DFT results

Q: What does DFT-PBE give for Ni₂Cs₂Cl₃I₃ (Cm, monoclinic) (-1% uniaxial strain along [001])?
A: The magnetic moment is 0.40 μB/atom.

Task: estimate the rigid-ion Morse (force field) result for SnGeO₄ (Pmn2₁, orthorhombic) (-2.4% biaxial strain in the (001) plane, other dimensions held).
Answer: energy relative to the unstrained cell 23.06 meV/atom and mean in-plane stress, positive in tension -15.25 GPa

Q: What does DFT-PBE give for FeBi₂LaO₆ (R3, rhombohedral)?
A: The formation energy is -1.57 eV/atom.

Q: What does LDA (VWN) give for Bi₂Ru (Pnnm, orthorhombic) (on the lattice of RuSb2)?
A: The computed band gap is 0.00 eV.

Q: What does mBJ give for Hf₅PbBa₄O₁₅ (P4/mmm, tetragonal)?
A: The electron effective mass is 0.96 m_e.

Task: estimate the DFT-PBE result for NbCrCN (R3m, rhombohedral).
Answer: magnetic moment 0.48 μB/atom

Task: estimate the MACE-MPA-0 (machine-learned potential) result for Ni₂RuMo (Pmmm, orthorhombic).
Answer: formation energy 0.06 eV/atom

Task: estimate the DFT-PBEsol result for CdPb₅Te₆ (C2/m, monoclinic) (+2% uniaxial strain along [100]) (remark: doubtful: the gap is so narrow that the bands may be inverted).
Answer: hole mass (harmonic mean over directions) 0.358 m_e

Task: estimate the MACE-MPA-0+D3(BJ) (machine-learned potential) result for AlGa₂Y₂N₅ (R3̄m, rhombohedral) (remark: without LO-TO splitting).
Answer: highest zone-center phonon 640 cm-1

Task: estimate the DFT-PBEsol result for Al₅Cu₂NiCo₂ (P4mm, tetragonal) (+1.5% biaxial strain in the (001) plane).
Answer: density of states within about 0.2 eV of the Fermi level 0.376 states/eV per atom, spin polarisation near the Fermi level 9.76 %, largest spin moment on one atom 0.466 μB, energy relative to the unstrained cell 3.371 meV/atom and mean in-plane stress, positive in tension 2.883 GPa

Q: What does TPSS give for molybdenum monophosphide (MoP) (Fm3̄m, cubic)?
A: The density of states within about 0.2 eV of the Fermi level is 1.218 states/eV per atom.

Task: estimate the revTPSS result for Ag5CuSn2 (Pmm2) (-2% biaxial strain in the (100) plane) (remark: doubtful).
Answer: density of states within about 0.2 eV of the Fermi level 0.239 states/eV per atom

Q: What does rSCAN give for TlNaCl₃ (Fm3̄m, cubic)?
A: The hole mass (harmonic mean over directions) is 0.600 m_e.

Task: estimate the WC result for SnGeS₂ (R3̄m, rhombohedral).
Answer: volume 21.8 Å³/atom

Q: What does DFT-PBE give for silver diphosphide (AgP₂) (P2₁/c, monoclinic)?
A: The lattice constant a is 6.241 Å, the lattice constant b is 5.116 Å, the lattice constant c is 7.892 Å, the density is 4.873 g/cm³, the mean distance to the nearest neighbour is 2.311 Å and the β of the conventional cell is 113.3 °.
As measured, it has a = 6.217, b = 5.059, c = 7.806 Å (on the paper's own axes) and a density of 5.01 g/cm³.

Task: estimate the PBE+D3(BJ) result for In₂SeS (P6̄m2, hexagonal).
Answer: elastic constant C13 13.58 GPa, elastic constant C33 39.83 GPa, elastic constant C44 9.47 GPa and Poisson's ratio (Hill average) 0.277

Task: estimate the DFT-r2SCAN result for HfSiC₂ (P6₃mc, hexagonal).
Answer: electron effective mass 0.34 m_e

Task: estimate the BLYP result for a freestanding sheet of InSb₃Te₆ (remark: doubtful: it includes the strain energy of another functional's geometry).
Answer: formation energy -0.07 eV/atom

Q: What does DFT (LDA) give for Co₉NbTa₂ (P4/mmm, tetragonal) (+1.5% uniaxial strain along [110])?
A: The density of states within about 0.4 eV of the Fermi level is 1.060 states/eV per atom, the energy relative to the unstrained cell is 3.195 meV/atom and the uniaxial stress, positive in tension is 5.957 GPa.

Task: estimate the HSE06@PBE result for TlCsF₃ (Fm3̄m, cubic).
Answer: computed band gap 2.75 eV

Task: estimate the GFN1-xTB (tight binding) result for B₂NP (Cm, monoclinic) (-2.4% uniaxial strain along [001]).
Answer: energy relative to the unstrained cell 6.679 meV/atom and uniaxial stress, positive in tension -8.697 GPa

Q: What does rev-vdW-DF2 give for NbTaK₂O₆ (R3m, rhombohedral) (-0.75% biaxial strain in the (0001) plane)?
A: The electron effective mass is 0.46 m_e.

Task: estimate the DFT-PBEsol result for Bi₃Hf₂Ba₂Br₃ (P6̄m2, hexagonal).
Answer: volume 31.7 Å³/atom

Task: estimate the DFT-PBEsol result for scandium orthotantalate (ScTaO₄) (Cmmm, orthorhombic) (-1% biaxial strain in the (100) plane).
Answer: energy relative to the unstrained cell 4.042 meV/atom and mean in-plane stress, positive in tension -5.183 GPa

Q: What does PET-OMAD-S+D3(BJ) (machine-learned potential) give for Ga₄TeSeS₂ (P3m1, trigonal)?
A: The elastic constant C44 is 9.11 GPa.

Q: What does DFT-PBE give for Zr₃Si₃N₈ (P6̄, hexagonal)?
A: The computed band gap is 2.09 eV.

Task: estimate the DFT-PBE result for IrPS (Pmn2₁, orthorhombic).
Answer: volume 15.8 Å³/atom

Q: What does PW91 give for TiHf₃N₄ (Pm3̄m, cubic) (on the lattice of Hf3ZrN4)?
A: The density of states within about 0.2 eV of the Fermi level is 0.409 states/eV per atom.

Task: estimate the DFT-r2SCAN result for W₂VTa (P2/m, monoclinic) (remark: doubtful: it includes the strain energy of another functional's geometry).
Answer: formation energy -0.05 eV/atom

Task: estimate the PBE+U result for WNiCd₂O₆ (R3̄, rhombohedral).
Answer: formation energy -1.70 eV/atom

Task: estimate the rev-vdW-DF2 result for SnZrS2Se2 (P2/m).
Answer: volume 24.8 Å³/atom

Task: estimate the PBE+D3(BJ) result for Zn2STe (P3m1) (remark: without LO-TO splitting).
Answer: highest zone-center phonon 299 cm-1